DFT results

Compound & Symmetry & Case & Functional & Calculated VBM–CBM gap [eV] & lab value \\
\hline
Na2H4Te2O7 & P-1 & - & HSE06 & 5.0 & - \\
NbTe3 & Cmcm & - & HSE06 with spin-orbit coupling & 0.0 & - \\
TiV3 & Fm-3m & spin-unpolarized & r²SCAN & 0.0 & - \\
K2Na(O2)2 & Ibam & - & HSE06 & 0.4 & - \\
Mg6TiO8 & Fm-3m & - & HSE06 & 5.5 & - \\
MnHfF6 & Fm-3m & - & HSE06 & 5.8 & - \\
Tl2HgGeTe4 & I-42m & - & HSE06 & 0.4 & - \\
CdZn4Se5 & I-4m2 & - & G0W0 with spin-orbit coupling & 2.3 & Cd0.2Zn0.8Se (alloy, zincblende, F-43m): band gap = 2.37 eV (film, 300 K, spectroscopic ellipsometry) \\
colquiriite-type LiCaFeF6 & - & - & r²SCANh & 4.6 & - \\
TiP2 & Pnma & - & r²SCAN & 0.0 & - \\
α-NaSbS2 & - & - & HSE06 & 1.6 & band gap = 1.73 eV (monoclinic, powder, 300 K, UV-Vis diffuse reflectance) \\
alpha-AgGaO2 & R-3m & - & HSE06 & 2.0 & band gap = 2.38 eV (α, delafossite) \\